Simulation summary

- MnMg2Se3 (Imm2), P = 4 GPa: PET-OMat-S (machine-learned potential) mean atomic volume 24.5 Å^3/atom
- anticotunnite lithium oxide, P = 4 GPa: rigid-ion Morse (force field) mean atomic volume 7.5 Å^3/atom; vs measured: Li2O (Fm-3m) at ambient pressure: volume 8.26 Å³/atom (diffraction)
- Co2CuPtNi2Si6 (Pm): r²SCAN DOS within ~0.4 eV of EF 0.439 states/eV per atom
- CdPb6STe6 (R3m), under biaxial strain of +0.5% in the (0001) plane: GFN1-xTB (tight binding) energy difference ΔE with respect to the unstrained lattice 0.326 meV/atom, mean in-plane stress σ∥ (positive = tensile) 0.376 GPa
- In4MgLiSr6 (C2/m): HISS calculated VBM–CBM gap 0.00 eV
- GaAuCu2Se4 (I-42m), under biaxial strain of -2% in the (100) plane: PBEsol (remark: doubtful: the average over energy may be far from the value at the Fermi level itself, and can even change the other way) DOS within ~0.2 eV of EF 0.570 states/eV per atom
- C6H8O4 (P1), at 1 GPa: HSE06+D3 calculated VBM–CBM gap 4.66 eV
- TaSnPtS6 (P3m1): r2SCAN+rVV10 crystal density 6.157 g cm⁻³, average distance from each atom to its closest neighbor 2.474 Å, lattice parameter a 3.527 Å, c lattice constant 17.20 Å, average of the 6 shortest interatomic distances from the Ta site 2.500 Å
- PdK2Se2 (Cmc21): r²SCAN (remark: doubtful) harmonic mean of the directional hole effective masses 1.550 mₑ
- CuSi (P63/mmc): SCAN mean carrier speed at the Fermi energy 8.251 10⁵ m/s
- Fe (R-3m): r²SCAN DOS within ~0.2 eV of EF 1.244 states/eV per atom, mean carrier speed at the Fermi energy 3.166 10⁵ m/s
- Al3CuCo2 (P4/mmm), under biaxial strain of +1.5% in the (100) plane: HSE06 mean atomic volume 12.0 Å^3/atom
- Pt4Ni4Ga (I4/mmm): PBEsol bulk elastic modulus 243 GPa
- Cu2ErMg (Fm-3m): r²SCAN (remark: not the ground state) lowest Γ-point phonon frequency excluding acoustic modes (imaginary reported as negative) 87.00 cm^-1
- Sc2Hf5ZrN8 (I4/mmm), at 6 GPa: r²SCAN DOS within ~0.4 eV of EF 0.272 states/eV per atom
- MnNi5 (P-62m): PBEsol mean atomic volume 10.7 Å^3/atom
- aluminum phosphate (P6422), under biaxial strain of +1% in the (0001) plane: PBEsol electron effective mass 0.54 mₑ
- SnIn2MgN4 (I-42m): M06-SX calculated minimum direct band gap 1.628 eV
- chromium(II) sulfide (P63/mmc): PBEsol (remark: not the ground state) net magnetic moment μ 1.20 μB/atom
- Al3NAs2 (P3m1): PET-OMat-S (machine-learned potential) mean atomic volume 18.8 Å^3/atom
- C3H5N9 (P-1), under biaxial strain of +3% in the (001) plane: evGW0@r2SCAN calculated VBM–CBM gap 6.88 eV
- GaSr2Se4 (P21/c): TASK electron effective mass 0.57 mₑ
- Ga2In2GeO8 (C2/m), under biaxial strain of -2% in the (001) plane: r²SCAN mean atomic volume 12.2 Å^3/atom
- NbCo4Al (F-43m): PET-OMat-S (machine-learned potential) lowest Γ-point phonon frequency excluding acoustic modes (imaginary reported as negative) -35.39 cm^-1
- HfW2N (P4/nmm): HSE12s+SOC DOS within ~0.2 eV of EF 0.331 states/eV per atom
- In3AsS3 (Cm): MACE-MPA-0 (machine-learned potential) mean atomic volume 29.0 Å^3/atom
- Li5HF4 (R-3m): PET-MAD-S 1.6+D3(BJ) (machine-learned potential) shear modulus (VRH average) 55.01 GPa, isotropic Young's modulus in the Voigt–Reuss–Hill (VRH) scheme 129.5 GPa, single-crystal elastic constant C11 145.6 GPa, single-crystal elastic constant C12 31.29 GPa, single-crystal elastic constant C13 25.06 GPa, single-crystal elastic constant C33 147.9 GPa
- ordered Sn0.5Ge0.5Si2N4 (Pm), uniaxially strained by -0.5% along [100]: PBEsol energy difference ΔE with respect to the unstrained lattice 0.195 meV/atom, axial stress under uniaxial loading (tensile positive) -0.930 GPa
- Zn3Cd2MgTe6 (Cm), under biaxial strain of -0.75% in the (010) plane: PET-OMat-S (machine-learned potential) mean atomic volume 32.3 Å^3/atom
- C6H8As2O4 (P21/c): r2SCAN+D3(BJ) E_f -0.31 eV per atom
- PtPd8 (I4/mmm): SOGGA11 DOS within ~0.2 eV of EF 2.188 states/eV per atom
- Gd3CaSe4 (Cmmm): r²SCAN (remark: not the ground state) net magnetic moment μ 2.70 μB/atom